Sr2PtZn (#11) by r2SCAN => Zn-site Vzz 6.76 ×10²¹ V/m², asymmetry parameter of the electric field gradient at Zn 0.72, Zn quadrupolar coupling magnitude 19.9 MHz, highest ν_NQR(Zn) 5.53 MHz
ScAu3Al7 (#167) by r2SCAN => Sc-site Vzz 0.87 ×10²¹ V/m², asymmetry parameter of the electric field gradient at Sc 0.00, Sc quadrupolar coupling magnitude 4.65 MHz, highest ν_NQR(Sc) 0.997 MHz
MoPd12Ga3 (#123) by r2SCAN => Mo-site Vzz 1.27 ×10²¹ V/m², asymmetry parameter of the electric field gradient at Mo 0.00, Mo quadrupolar coupling magnitude 0.676 MHz, highest ν_NQR(Mo) 0.203 MHz
Cr2CoC (#62) by r2SCAN => Cr-site Vzz 1.81 ×10²¹ V/m², asymmetry parameter of the electric field gradient at Cr 0.56, Cr quadrupolar coupling magnitude 6.58 MHz, highest ν_NQR(Cr) 3.45 MHz, Co-site Vzz -3.79 ×10²¹ V/m², asymmetry parameter of the electric field gradient at Co 0.82
SrSc3(BO3)4 (#155) by r2SCAN => Sr-site Vzz -2.47 ×10²¹ V/m², asymmetry parameter of the electric field gradient at Sr 0.00, Sr quadrupolar coupling magnitude 18.2 MHz, highest ν_NQR(Sr) 3.03 MHz, Sc-site Vzz 2.09 ×10²¹ V/m², asymmetry parameter of the electric field gradient at Sc 0.72
CaY2Al6 (#191) by r2SCAN => Al-site Vzz 2.16 ×10²¹ V/m², asymmetry parameter of the electric field gradient at Al 0.06, Al quadrupolar coupling magnitude 7.67 MHz, highest ν_NQR(Al) 2.30 MHz
TaPd4Au4 (#139) by r2SCAN => Ta-site Vzz -3.35 ×10²¹ V/m², asymmetry parameter of the electric field gradient at Ta 0.00, Ta quadrupolar coupling magnitude 257 MHz, highest ν_NQR(Ta) 55.0 MHz, Pd-site Vzz -7.09 ×10²¹ V/m², asymmetry parameter of the electric field gradient at Pd 0.40
Hf2Co2Sn (#127) by r2SCAN => Hf-site Vzz 25.7 ×10²¹ V/m², asymmetry parameter of the electric field gradient at Hf 0.50, Hf quadrupolar coupling magnitude 2090 MHz, highest ν_NQR(Hf) 436 MHz, Co-site Vzz -4.34 ×10²¹ V/m², asymmetry parameter of the electric field gradient at Co 0.80
Ba2AuGa4Al3 (#115) by r2SCAN => Ba-site Vzz -2.36 ×10²¹ V/m², asymmetry parameter of the electric field gradient at Ba 0.47, Ba quadrupolar coupling magnitude 13.5 MHz, highest ν_NQR(Ba) 6.98 MHz
Ca2Pd2Sn3 (C2/m) by r2SCAN => Ca-site Vzz -1.60 ×10²¹ V/m², asymmetry parameter of the electric field gradient at Ca 0.56, Ca quadrupolar coupling magnitude 1.58 MHz, highest ν_NQR(Ca) 0.327 MHz, Pd-site Vzz 2.11 ×10²¹ V/m², asymmetry parameter of the electric field gradient at Pd 0.82
Cu14AuSn (#38) by r2SCAN => Sn-site Vzz -4.72 ×10²¹ V/m², asymmetry parameter of the electric field gradient at Sn 0.89
HfInBi2 (#166) by r2SCAN+rVV10 => Hf-site Vzz 6.36 ×10²¹ V/m², asymmetry parameter of the electric field gradient at Hf 0.00, Hf quadrupolar coupling magnitude 519 MHz, highest ν_NQR(Hf) 111 MHz, In-site Vzz 11.2 ×10²¹ V/m², asymmetry parameter of the electric field gradient at In 0.00
MnGa2S4 (#121) by r2SCAN => Mn-site Vzz -2.84 ×10²¹ V/m², asymmetry parameter of the electric field gradient at Mn 0.01, Mn quadrupolar coupling magnitude 22.7 MHz, highest ν_NQR(Mn) 6.81 MHz, Ga-site Vzz 0.47 ×10²¹ V/m², asymmetry parameter of the electric field gradient at Ga 0.07
Mn2Ge (#62) by r2SCAN => Ge-site Vzz 6.27 ×10²¹ V/m², asymmetry parameter of the electric field gradient at Ge 0.39, Ge quadrupolar coupling magnitude 29.7 MHz, highest ν_NQR(Ge) 4.89 MHz
BaRhBiSb (#129) by r2SCAN+rVV10 => Ba-site Vzz -5.46 ×10²¹ V/m², asymmetry parameter of the electric field gradient at Ba 0.00, Ba quadrupolar coupling magnitude 31.2 MHz, highest ν_NQR(Ba) 15.6 MHz, Rh-site Vzz -0.65 ×10²¹ V/m², asymmetry parameter of the electric field gradient at Rh 0.00
DyCo(CN)6 (P63/mmc) by r2SCAN => N-site Vzz -5.37 ×10²¹ V/m², asymmetry parameter of the electric field gradient at N 0.01, N quadrupolar coupling magnitude 2.65 MHz, highest ν_NQR(N) 2.00 MHz
V3Cr2Ru (P4/mmm) by r2SCAN => Cr-site Vzz 0.92 ×10²¹ V/m², asymmetry parameter of the electric field gradient at Cr 0.00, Cr quadrupolar coupling magnitude 3.33 MHz, highest ν_NQR(Cr) 1.66 MHz, Ru-site Vzz -2.10 ×10²¹ V/m², asymmetry parameter of the electric field gradient at Ru 0.00
TlZnRuF6 (#74) by r2SCAN => Ru-site Vzz -22.2 ×10²¹ V/m², asymmetry parameter of the electric field gradient at Ru 0.27, Ru quadrupolar coupling magnitude 247 MHz, highest ν_NQR(Ru) 73.0 MHz
NaFeCmWO6 (#4) by r2SCAN+U => W-site Vzz -11.9 ×10²¹ V/m², asymmetry parameter of the electric field gradient at W 0.29
Rh2MnGa (#123) by r2SCAN => Ga-site Vzz 2.64 ×10²¹ V/m², asymmetry parameter of the electric field gradient at Ga 0.23, Ga quadrupolar coupling magnitude 10.9 MHz, highest ν_NQR(Ga) 5.50 MHz
Sr2MnCrO6 (P4/mmm) by r2SCAN+U => Sr-site Vzz 1.61 ×10²¹ V/m², asymmetry parameter of the electric field gradient at Sr 0.01, Sr quadrupolar coupling magnitude 11.9 MHz, highest ν_NQR(Sr) 1.98 MHz, Mn-site Vzz 0.70 ×10²¹ V/m², asymmetry parameter of the electric field gradient at Mn 0.00
Y2ScS3 (#164) by r2SCAN => Y-site Vzz -0.34 ×10²¹ V/m², asymmetry parameter of the electric field gradient at Y 0.00, Sc-site Vzz 0.15 ×10²¹ V/m², asymmetry parameter of the electric field gradient at Sc 0.00, Sc quadrupolar coupling magnitude 0.822 MHz, highest ν_NQR(Sc) 0.176 MHz
Ta2VC2 (#166) by r2SCAN => Ta-site Vzz -0.31 ×10²¹ V/m², asymmetry parameter of the electric field gradient at Ta 0.00, Ta quadrupolar coupling magnitude 23.9 MHz, highest ν_NQR(Ta) 5.11 MHz, V-site Vzz -1.43 ×10²¹ V/m², asymmetry parameter of the electric field gradient at V 0.00
alpha-CrPO4-type SrCo2Fe(PO4)3 by r2SCAN+U => Sr-site Vzz 5.51 ×10²¹ V/m², asymmetry parameter of the electric field gradient at Sr 0.79, Sr quadrupolar coupling magnitude 40.7 MHz, highest ν_NQR(Sr) 6.42 MHz, Co-site Vzz -9.31 ×10²¹ V/m², asymmetry parameter of the electric field gradient at Co 0.83
SrCaMgSbAs (Cmc21) by r2SCAN+rVV10 => Sb-site Vzz -8.17 ×10²¹ V/m², asymmetry parameter of the electric field gradient at Sb 0.83, Sb quadrupolar coupling magnitude 107 MHz, highest ν_NQR(Sb) 29.2 MHz, As-site Vzz -5.44 ×10²¹ V/m², asymmetry parameter of the electric field gradient at As 0.01
Ag2GeF7 (#15) by r2SCAN => Ag-site Vzz 9.47 ×10²¹ V/m², asymmetry parameter of the electric field gradient at Ag 0.26, Ge-site Vzz 1.16 ×10²¹ V/m², asymmetry parameter of the electric field gradient at Ge 0.24, Ge quadrupolar coupling magnitude 5.50 MHz, highest ν_NQR(Ge) 0.913 MHz
CrMn2GeN (#115) by r2SCAN => Cr-site Vzz -4.82 ×10²¹ V/m², asymmetry parameter of the electric field gradient at Cr 0.00, Cr quadrupolar coupling magnitude 17.5 MHz, highest ν_NQR(Cr) 8.74 MHz, Mn-site Vzz -7.61 ×10²¹ V/m², asymmetry parameter of the electric field gradient at Mn 0.33
CdNpVO6 (C2/c) by r2SCAN+U => Cd-site Vzz -10.5 ×10²¹ V/m², asymmetry parameter of the electric field gradient at Cd 0.84, V-site Vzz -7.15 ×10²¹ V/m², asymmetry parameter of the electric field gradient at V 0.32, V quadrupolar coupling magnitude 8.99 MHz, highest ν_NQR(V) 1.91 MHz
MgTi2Pd8 (#12) by r2SCAN => Mg-site Vzz -0.74 ×10²¹ V/m², asymmetry parameter of the electric field gradient at Mg 0.42, Mg quadrupolar coupling magnitude 3.56 MHz, highest ν_NQR(Mg) 1.04 MHz, Ti-site Vzz -0.86 ×10²¹ V/m², asymmetry parameter of the electric field gradient at Ti 0.27
KSrCoH6 (#216) by r2SCAN => K-site Vzz 0.00 ×10²¹ V/m², Sr-site Vzz 0.00 ×10²¹ V/m², Co-site Vzz 0.00 ×10²¹ V/m², H-site Vzz 0.97 ×10²¹ V/m², asymmetry parameter of the electric field gradient at H 0.10, H quadrupolar coupling magnitude 0.067 MHz
CuAl2 (#139) by r2SCAN => Cu-site Vzz 0.53 ×10²¹ V/m², asymmetry parameter of the electric field gradient at Cu 0.00, Cu quadrupolar coupling magnitude 2.80 MHz, highest ν_NQR(Cu) 1.40 MHz, Al-site Vzz 0.25 ×10²¹ V/m², asymmetry parameter of the electric field gradient at Al 0.00; vs measured: CuAl2 (I4/mcm): field gradient asymmetry 0.413 (for Al, at room temperature, by nuclear magnetic resonance, on a polycrystal)
Ba2ZnBi2 (Ibam) by r2SCAN+rVV10 => Ba-site Vzz 3.11 ×10²¹ V/m², asymmetry parameter of the electric field gradient at Ba 0.96, Ba quadrupolar coupling magnitude 17.7 MHz, highest ν_NQR(Ba) 10.1 MHz, Zn-site Vzz 0.65 ×10²¹ V/m², asymmetry parameter of the electric field gradient at Zn 0.24